First-principles data

Calculations on AcAlNaNbO6 (space group R3) with HSE06 yield a theoretical energy band gap of 4.48 eV.
With r2SCAN, we obtain for HoNiPb5 (space group Pmm2) an atomic volume of 27.1 Å3/atom.
Calculations on Bi2CaO6Si (space group Pna21) with r2SCAN yield a ΔEf of -2.27 eV atom⁻¹.
Calculations on the (11-26) facet of ZnReCl6 (zinc rhenium chloride) (space group P-31c) with r²SCAN+rVV10 yield a surface energy σ of 0.24 J m⁻².
Calculations on Ca2Cu2O5 (calcium copper oxide) (space group C2/c) with r2SCAN yield a calculated density of 4.04 g/cm3 and an energy of cohesion of 4.75 eV atom⁻¹.
With r²SCAN+rVV10, we obtain for Au5Se2 (gold selenide) (space group P21/m) (spin polarization neglected) a theoretical energy band gap of 0.00 eV.
Calculations on Ba5O11Ru2 (space group C2/c) with r2SCAN yield a ΔEf of -2.27 eV atom⁻¹.
Calculations on Sr2ZrSe4 (space group Pbam) with r2SCAN yield a net spin moment of 0.00 μB/atom.
With r2SCAN, we obtain for SrZr2NbN5 (space group Cmcm) a calculated density of 6.08 g/cm3, an energy above the lowest-energy combination of other phases of 30 meV/atom and an energy of cohesion of 6.34 eV atom⁻¹.
With r²SCAN+rVV10, we obtain for NiS5Si2 (space group Pmma) a theoretical energy band gap of 1.08 eV.
Calculations on Zr2Mn5Sn3 intermetallic (space group P4mm) with r2SCAN yield a calculated density of 7.10 g/cm3, an energy above the lowest-energy combination of other phases of 14 meV/atom, an energy of cohesion of 4.00 eV atom⁻¹ and a DOS(EF) of 0.42 per eV per atom.
With r2SCAN, we obtain for Ag2RhHfO5 (silver rhodium hafnium oxide) (space group P21/m) a ΔEf of -1.49 eV atom⁻¹.
Calculations on Ba4TiIr2O12 (barium titanium iridium oxide) (space group R-3m) with LDA+U yield a spin-spiral rotation angle per unit length (generalized Bloch theorem) of 187 ° per nm.
Calculations on MnAl4O8 (manganese aluminum oxide) (space group P21/c) with HSE06 yield a theoretical energy band gap of 2.90 eV.
With r²SCAN+rVV10, we obtain for K2Pb2O3 (space group I213) a shear modulus μ of 17 GPa and a modulus of elasticity of 43 GPa.
With r2SCAN, we obtain for Mg2Al2O5 (magnesium aluminum oxide) (space group Cmcm) an atomic volume of 9.3 Å3/atom.
Calculations on Sc2Br3 (scandium bromide) (space group C2/m) with r²SCAN+rVV10 yield a bulk modulus B0 of 20 GPa.
Calculations on ZnFeVO5 (zinc iron vanadium oxide) (space group C2/c) with r²SCAN+U yield a calculated density of 4.31 g/cm3 and an energy above the lowest-energy combination of other phases of 56 meV/atom.
With r²SCAN+rVV10, we obtain for GaMoTe2 (gallium molybdenum telluride) (space group P1) a calculated density of 5.76 g/cm3, an energy above the lowest-energy combination of other phases of 49 meV/atom, an energy of cohesion of 3.80 eV atom⁻¹ and a DOS(EF) of 0.24 per eV per atom.
With r²SCAN+U, we obtain for BaCoInO4 (barium cobalt indium oxide) (space group P21) a largest atomic magnetic moment of 2.76 Bohr magnetons, a Js of 0.00 T and an E(lowest non-FM order) − E(FM) of -123 meV per magnetic atom.
Calculations on FeLaO6SrTa (space group Pc) with r²SCAN+U yield a shear modulus μ of 58 GPa and a modulus of elasticity of 155 GPa.
With r²SCAN+rVV10, we obtain for Cu2As (space group Amm2) (no spin) an atomic volume of 14.4 Å3/atom. Experiment gives Cu2As (P4/nmm) a volume of 14.21 Å³/atom (diffraction).
With r²SCAN+rVV10, we obtain for monoclinic WO3 (space group P21/c) (no spin) a ΔEf of -2.33 eV atom⁻¹. Experimentally, WO3 (P21/c) has a formation enthalpy of -2.173 eV/atom (298 K).
Calculations on lithium scandate (LiScO2) (space group I41/amd) with r2SCAN yield a calculated density of 3.44 g/cm3, an energy above the lowest-energy combination of other phases of -68 meV/atom and an energy of cohesion of 6.06 eV atom⁻¹.